## hexagonal silver bismuth selenide (AgBiSe2) [P6_3mc, hexagonal]
r2SCAN+rVV10 results
formation energy from the elements: -0.30 eV atom⁻¹
experiment: AgBiSe2 (P-3m1): formation enthalpy = -94.1 kJ/mol, or -0.244 eV/atom (298 K, EMF)

## rhombohedral Li4Pb [R-3m, rhombohedral]
DFT (r2SCAN) results
compression modulus: 23 GPa

## orthorhombic germane (GeH4) [P2_12_12_1, orthorhombic]
r2SCAN+D4 results
formation energy from the elements: 0.10 eV atom⁻¹

## alpha-ferric oxide, transition: Néel
r2SCAN fit to orders, mean field results
mean-field Néel temperature T_N from energy mapping: 1541 K

## tetragonal LaCo2As2 [I4/mmm, tetragonal]
DFT (PBE) results
max. atomic moment: 0.79 μ_B
spontaneous magnetization: 0.22 T
magnitude of the spin polarisation of the Fermi-level density of states: 3 %
experiment: saturation moment per atom = 0.2 μB (single crystal, 2 K, magnetization against field)

## rhombohedral potassium hexafluoroosmate(V) (KOsF6) [R-3, rhombohedral]
a test of r2SCAN+rVV10's magnetic order (no splitting calculated) results
average altermagnetic spin splitting (HSE06): 0.000 eV

## monoclinic Li2CrCl4 [C2/m, monoclinic]
r2SCAN+rVV10 results
net spin moment: 0.00 μB per atom

## LaBiTe3 [R3m]
hybrid DFT (HSE06) results
theoretical Eg^dir: 1.28 eV

## orthorhombic AgHgSbSe3 [Cmc2_1, orthorhombic]
r2SCAN+rVV10 results
average volume per atom: 26.5 Å^3/atom

## tetragonal Co3ZnH [P4/mmm, tetragonal]
DFT (PBEsol) results
average volume per atom: 9.1 Å^3/atom

## orthorhombic chromium niobate (CrNbO4) [Imma, orthorhombic]
r2SCAN+U results
density: 5.42 g/cm^3
energy above the convex hull of competing phases: 18 meV per atom

## tetragonal LaIrAl2Si [I4mm, tetragonal]
DFT (r2SCAN) results
density: 7.08 g/cm^3
energy above the convex hull of competing phases: 8 meV per atom
cohesive energy per atom: 5.49 eV atom⁻¹
DOS at the Fermi level: 0.44 per eV per atom

## RbAuBr3 [C2/m], no spin
r2SCAN+rVV10 results
theoretical band gap Eg: 0.44 eV

## orthorhombic LaBiO2Te [Cmcm, orthorhombic]
r2SCAN+rVV10 results
density: 8.02 g/cm^3
energy above the convex hull of competing phases: 20 meV per atom
cohesive energy per atom: 5.17 eV atom⁻¹

## hexagonal InAl3O3N2 [P6_3mc, hexagonal]
DFT (r2SCAN) results
formation energy from the elements: -2.12 eV atom⁻¹

## hexagonal KTaS2 [P6_3/mmc, hexagonal]
hybrid DFT (HSE06) results
theoretical band gap Eg: 1.19 eV

## tetragonal Be4(BO4)(PO4) [I-4, tetragonal]
DFT (r2SCAN) results
net spin moment: 0.00 μB per atom

## monoclinic Sr2InTaO6 [C2/m, monoclinic]
DFT (r2SCAN) results
theoretical band gap Eg: 4.68 eV
experiment: Sr2InTaO6 (P21/c): band gap = 3.84 eV (powder, diffuse reflectance)

## hexagonal FeSc2GaO6 [P-6m2, hexagonal]
r2SCAN+U results
average volume per atom: 11.1 Å^3/atom

## 2H-LiNbS2
DFT (r2SCAN) results
average volume per atom: 15.9 Å^3/atom
experiment: volume = 15.49 Å³/atom (diffraction)

## cryolite-type Na3TiF6
DFT (r2SCAN) results
remark: the magnetic order is undecided
net spin moment: 0.10 μB per atom

## tetragonal sodium scandium tetrafluoride (NaScF4) [I4_1/a, tetragonal]
hybrid DFT (HSE06) results
theoretical band gap Eg: 8.66 eV

## rhombohedral cesium iodate (CsIO3) [R3m, rhombohedral]
r2SCAN0 results
formation energy from the elements: -0.94 eV atom⁻¹
experiment: CsIO3 (phase not stated): formation enthalpy = -525.9 kJ/mol (298 K)

## hexagonal Ti3Ni4 [P-6m2, hexagonal]
DFT (r2SCAN) results
formation energy from the elements: -0.26 eV atom⁻¹

## Cs2CuGaCl6 [R3m]
r2SCAN+rVV10 results
density: 3.78 g/cm^3
cohesive energy per atom: 3.32 eV atom⁻¹

## monoclinic cesium tetrafluoroargentate(III) (CsAgF4) [C2/m, monoclinic]
a learned potential, on a structure that the potential relaxed and DFT didn't results
equilibrium volume V0 from ML force field relaxation only (no DFT relaxation): 21.36 Å^3/atom
energy of formation ΔEf from a machine-learned interatomic potential at the geometry optimized with that potential rather than DFT: -1.720 eV atom⁻¹
machine-learned force field energy above the hull of competing phases (MLFF-optimised geometry, not optimised by DFT): 44 meV per atom

## monoclinic TiSnS3 [C2/m, monoclinic]
r2SCAN+rVV10 results
formation energy from the elements: -1.08 eV atom⁻¹

## KIrF6 [P42/m]
DFT (r2SCAN) results
density: 4.45 g/cm^3
energy above the convex hull of competing phases: 8 meV per atom
cohesive energy per atom: 3.79 eV atom⁻¹

## tetradymite Bi2Te2S [R-3m, rhombohedral]
DFT (PBE) results
average volume per atom: 34.2 Å^3/atom
experiment: volume = 32.29 Å³/atom (diffraction)

## monoclinic Ba2CuO2I2 [C2/m, monoclinic]
r2SCAN+rVV10 results
net spin moment: 0.00 μB per atom

## zircon-type scandium phosphate [I4_1/amd, tetragonal]
diffusion Monte Carlo on cohesion (with LDA's fixed nodes) results
diffusion Monte Carlo cohesive energy: 6.26 eV atom⁻¹

## elpasolite Rb2NaScF6
DD-r2SCANH with spin-orbit coupling results
theoretical band gap Eg: 13.05 eV